Crystal  Space group  Case  Theory  Remark  Result  observed
delafossite PdCoO2  R-3m  -  PBEsol  -  volume per atom 10.1 Å³ per atom  -
TiHf2Al  P4/mmm  -  TASK  -  N(E) within ~0.2 eV of E_F 0.964 states/eV per atom; Fermi-surface average of v_F 3.447 10⁵ m/s  -
ordered Mg0.4Cd0.6S  Imm2  -  PBEsol  -  lowest q = 0 optical phonon frequency ν_opt (minus sign if imaginary) 42.27 cm^-1; ε_∞ (isotropic average) 5.293; orientationally averaged refractive index in the long-wavelength limit 2.301  -
Ru4SrBaP4  Cmmm  -  HSE06  -  volume per atom 19.0 Å³ per atom  -
Ni3Ge  P6_3/mmc  +2.4% uniaxial strain parallel to [1-100]  r²SCAN+rVV10  -  N(E) within ~0.2 eV of E_F 0.636 states/eV per atom; E_strain 4.678 meV/atom; uniaxial stress σ (positive in tension) 5.597 GPa  -
PbAgCsF6  P312  -  r2SCAN  -  cell length a 6.154 Å; c lattice constant 6.184 Å; ρ_calc 4.602 g/cm3; mean nearest-neighbor separation 2.227 Å  -
Ti2PtAl3  R-3m  -  r2SCAN  doubtful: a missing or small moment may come from starting with too little spin, or none  N(E) within ~0.2 eV of E_F 0.859 states/eV per atom  -
magnesium peroxide  Immm  -  r2SCAN  -  computed E_g^dir 3.616 eV  MgO2 (Pa-3): optical gap 4.41 eV (nanostructure, UV-Vis absorption)
WMoSc2Mg2O8  C2/m  -0.75% uniaxial strain parallel to [010]  HSE06  not the ground state  longest O bond length in the first coordination shell 2.138 Å; average transverse strain 0.251 %  -
GaAlInP2Sb  Cm  -  HSE06  -  ΔH_mix relative to InGa2P2Sb (Cm) and InAl2P2Sb (Cm) 9.322 meV/atom  -
AgNiO2  C2/m  -  HSE06  -  computed E_g 0.00 eV  -
KCoTe2  R3m  -  WC  doubtful: the gap is so narrow that the bands may be crossed or inverted  computed E_g^dir 0.559 eV  -